DFT results

Ba2BiBr [#166] by rSCAN → volume 43.7 Å³/atom
In2Sn5 [#166] by DFT-PBEsol → volume 26.2 Å³/atom
Ti4CoPt [#123] by MS0 → volume 15.2 Å³/atom
FeNi9Cu2 [#123] by DFT-r2SCAN → volume 10.8 Å³/atom
TaRhCoPt [Pmmm], +1% uniaxial strain along [001] by SevenNet-0 (machine-learned potential) → volume 14.5 Å³/atom
Hf2SiGeO8 [I-4m2] by DFT-HSE06 → volume 11.1 Å³/atom
NbS2 [P-6m2], at 4 GPa by rev-vdW-DF2 → volume 19.0 Å³/atom
FePd6Sb [P4/mmm] by DFT-PBEsol → volume 14.9 Å³/atom
DyPdCu3Au [#160] by MACE-MPA-0 (machine-learned potential) → volume 16.0 Å³/atom
HfAu4Zn [C2/m] by MACE-MPA-0 (machine-learned potential) → volume 17.9 Å³/atom
Ti6Fe5Al [#71], under 12 GPa pressure by DFT-r2SCAN → volume 12.5 Å³/atom
clinopyroxene CaFeSi2O6, magnetic ordering: ferromagnetic by DFT-PBEsol → volume 11.0 Å³/atom [lab value: CaFeSi2O6 (C2/c): volume 11.35 Å³/atom (diffraction)]